Computed values

HSE run on Y₂Bi₁₂O₂₆Te₅Se₂ [Fmm2] finished: computed minimum direct band gap = 2.02 eV
HSE run on Ir₂TiHfLi₂GeSi [R3m] finished: computed minimum direct band gap = 2.04 eV
r²SCAN run on LiAl3SiSb2 [P3m1] finished: computed minimum direct band gap = 1.83 eV
r²SCANh run on MoBO₄ [I4₁/amd] finished: computed minimum direct band gap = 2.00 eV, density = 5.41 g/cm^3, ΔE vs. competing phases = 44 meV/atom
HSE run on Rh₃GaCo₂S₈ [R-3m] finished: computed minimum direct band gap = 1.62 eV
HSE run on GeBr₂ [Cmcm] finished: computed minimum direct band gap = 1.86 eV, computed fundamental gap including spin–orbit effects = 1.83 eV
HSE run on Mo₃Hf₄K₂Si₃O₂₄ [C2] finished: computed minimum direct band gap = 4.12 eV
HSE run on ZnCaSbBr [P-3m1] finished: computed minimum direct band gap = 1.05 eV
HSE run on CrMnSe₂ [C2/m] finished: computed minimum direct band gap = 1.80 eV, computed fundamental gap including spin–orbit effects = 1.51 eV
r²SCAN run on tetragonal InTe [I4/mcm] finished: computed minimum direct band gap = 0.24 eV [measured: band gap 0.22 eV (polycrystal, optical absorption)]
HSE run on GdB₃O₆ [Ibam] finished: computed minimum direct band gap = 7.08 eV
HSE run on CaMo2O4 [P-1] finished: computed minimum direct band gap = 1.97 eV, density = 5.85 g/cm^3, ΔE vs. competing phases = -6 meV/atom